First-principles data

CsCl-type NiAl, under 4.5 GPa pressure / r2SCAN+rVV10 / average volume per atom 11.4 Å³ per atom; vs lab value: NiAl (Pm-3m) at ambient pressure: volume = 11.96 Å³/atom (diffraction)
orthorhombic In₃GaPSb₂As (Pmm2) / PBE+D3 / average volume per atom 30.3 Å³ per atom
monoclinic TiReS₂Se₂ (Pm), (001) biaxial strain, ε = +2% / PBE+D3(BJ) / average volume per atom 19.3 Å³ per atom
rhombohedral TaNbC₂ (R-3m), (0001) biaxial strain, ε = +1.5% / GGA-PBE / average volume per atom 11.5 Å³ per atom
orthorhombic BaSrHfTiO₆ (Pmm2) / GGA-PBEsol / average volume per atom 13.2 Å³ per atom
LuAlO3 (P63/mmc) / GGA-PBE / average volume per atom 11.7 Å³ per atom
CdZnSeTe (Pmm2), -2% biaxial strain in the (001) plane / Stillinger-Weber (force field) / average volume per atom 27.5 Å³ per atom
cubic ScIn₃N₄ (Pm-3m) / DFT-LDA / average volume per atom 12.1 Å³ per atom
hexagonal Ti₁₂In₂TlSn (P-6m2) / GGA-PBEsol / average volume per atom 17.5 Å³ per atom
zinc-blende GaP (F-43m) / PBE+D3(BJ) / average volume per atom 20.3 Å³ per atom; vs lab value: volume = 20.24 Å³/atom (diffraction)
trigonal Cs₂SnF₆ (P-3m1) / GGA-PBEsol / average volume per atom 19.0 Å³ per atom
tetragonal TiGe₂ (I4/mmm) / MACE-MPA-0 (machine-learned potential) / average volume per atom 16.5 Å³ per atom; vs lab value: TiGe2 (Fddd): volume = 15.97 Å³/atom (diffraction)